DFT results

crystal, space group, experimental value, theory, ΔE_f [eV/atom]
triclinic Mg3O12Si2Sn2Zn, P1, -, DFT (PBEsol), -2.32
rock-salt tantalum(IV) carbide, Fm-3m, "formation enthalpy -144.1 kJ/mol, or -0.7467 eV/atom (compiled thermochemical value)", DFT (LDA), -0.68